Computed values

Calculations on MgCa3O4 (space group Pmmm) with r2SCAN yield a D_calc of 3.373 g/cc, an avg. NN distance r_NN of 2.288 Å, a cell parameter a of 3.289 Å, a b-axis lattice constant of 4.712 Å, a lattice parameter c of 6.622 Å and a mean distance d_avg of the 6 nearest atoms from the Ca site of 2.365 Å.

With PBEsol+U, we obtain for trigonal LiRuF₆ (space group P312) a magnetic moment of 0.38 Bohr magnetons per atom.

Calculations on ZrSi2O6 (space group C2/m) with OFR2 yield a V/N of 9.8 Å^3/atom.

With HSE06, we obtain for orthorhombic ScAsO₄ (space group Cmmm) a calculated smallest valence-to-conduction band gap at the same k-point of 2.702 eV.

With r²SCAN+D3(BJ)-ATM, we obtain for orthorhombic BeMg₂O₃ (space group Imm2) a V/N of 9.9 Å^3/atom.

Calculations on trigonal SrAg₂S₂ (space group P3̄m1) with PBE0+SOC yield a calculated smallest valence-to-conduction band gap at the same k-point of 2.582 eV.

Calculations on O1-NiO2 (space group P-3m1) with LDA+U (remark: doubtful: it relaxed to a cell whose proportions differ from the given one's by over 8%) yield a calculated smallest valence-to-conduction band gap at the same k-point of 1.314 eV.

Calculations on cubic Ca₂AgSn (space group Fm3̄m) with rev-vdW-DF2 yield a formation energy per atom of -0.58 eV per atom.

Calculations on orthorhombic ZrSi₃CGe₃ (space group Pmm2) with HSE06 (remark: without LO-TO splitting) yield an ω_max(Γ) of 706 1/cm.

Calculations on orthorhombic Ca₂SbF (space group Pmmn) with PET-MAD-S 1.6 (machine-learned potential) yield a V/N of 25.5 Å^3/atom.

Calculations on SO3 (space group P21/c) (+1.5% shear strain between [001] and [010]) with r²SCAN+D3(BJ) yield a calculated smallest valence-to-conduction band gap at the same k-point of 6.271 eV.

Calculations on Ba2Mn2FeCoP4 (space group C222) (at 6 GPa) with PET-OMAD-S (machine-learned potential) yield a V/N of 16.4 Å^3/atom.

Calculations on trigonal Cd₃ZnSTe₃ (space group P3m1) with PBEsol yield a c33 of 83.03 GPa, a c44 of 13.39 GPa, a Poisson's ratio (Hill) of 0.344, a v_L (polycrystal) of 3.464 km s⁻¹, a v_t (polycrystal) of 1.690 km s⁻¹ and a θ_D^el of 181.8 K.

Calculations on tetragonal Ti₂Mo₂GeSi (space group P4mm) with HSE06 yield an electronic density of states near the Fermi level (within about 0.2 eV) of 0.469 states/eV per atom.

Calculations on tetragonal Al₂Se₃ (space group I4₁md) with PBEsol yield a V/N of 27.2 Å^3/atom. In experiments on Al2Se3 (Cc), the volume is 24.63 Å³/atom (diffraction).

With r2SCAN, we obtain for hexagonal WB₄ (space group P6₃/mmc) an electronic density of states near the Fermi level (within about 0.2 eV) of 0.097 states/eV per atom, a Hill-averaged shear modulus G_H of 229.3 GPa, a Hill-averaged Young's modulus of 550.4 GPa, a c11 of 569.5 GPa, a c12 of 123.6 GPa and a c13 of 109.2 GPa.

With r²SCAN+D3(BJ), we obtain for hexagonal ordered AlTe₀.₅Se₀.₅ (space group P6̄m2) a CBM effective mass of 0.55 m_e.

Calculations on LuScSe2O6F2 (space group Pm) with SevenNet-l3i5 (machine-learned potential) yield a formation energy per atom of -2.37 eV per atom.

Calculations on Mg2Pb3S5 (space group R-3m) (+2% uniaxial strain along [1-100]) with PBEsol0 yield a V/N of 22.4 Å^3/atom.

With HISS, we obtain for tetragonal SrCu₂SiSe₄ (space group I4̄2m) (remark: doubtful) a CBM effective mass of 0.40 m_e.

With r2SCAN, we obtain for anti-ReO3 Cu₃N (+1.5% biaxial strain in the (001) plane) (remark: without LO-TO splitting) an ω_max(Γ) of 697 1/cm. Experiment gives Cu3N (cubic anti-ReO3, Pm-3m) a highest zone-centre phonon of 629.1 cm⁻¹ (film, FTIR reflectivity and transmissivity).

Calculations on CsNa2BiBr6 (space group R3) (-2.4% biaxial strain in the (0001) plane) with r²SCANh yield a calculated band gap of 4.53 eV.

With PBEsol, we obtain for orthorhombic Y₂Ti₃MnAl₄C₂ (space group Fmmm) (remark: not the ground state) an electronic density of states near the Fermi level (within about 0.4 eV) of 0.635 states/eV per atom, a spin polarization near E_F of 13.01 %, a Hill-averaged shear modulus G_H of 66.88 GPa, a Hill-averaged Young's modulus of 167.5 GPa, a max. atomic spin moment m_s of 1.470 μ_B and a Poisson's ratio (Hill) of 0.252.

With r2SCAN, we obtain for orthorhombic WMo₂Al (space group Ama2) an electronic density of states near the Fermi level (within about 0.2 eV) of 0.435 states/eV per atom.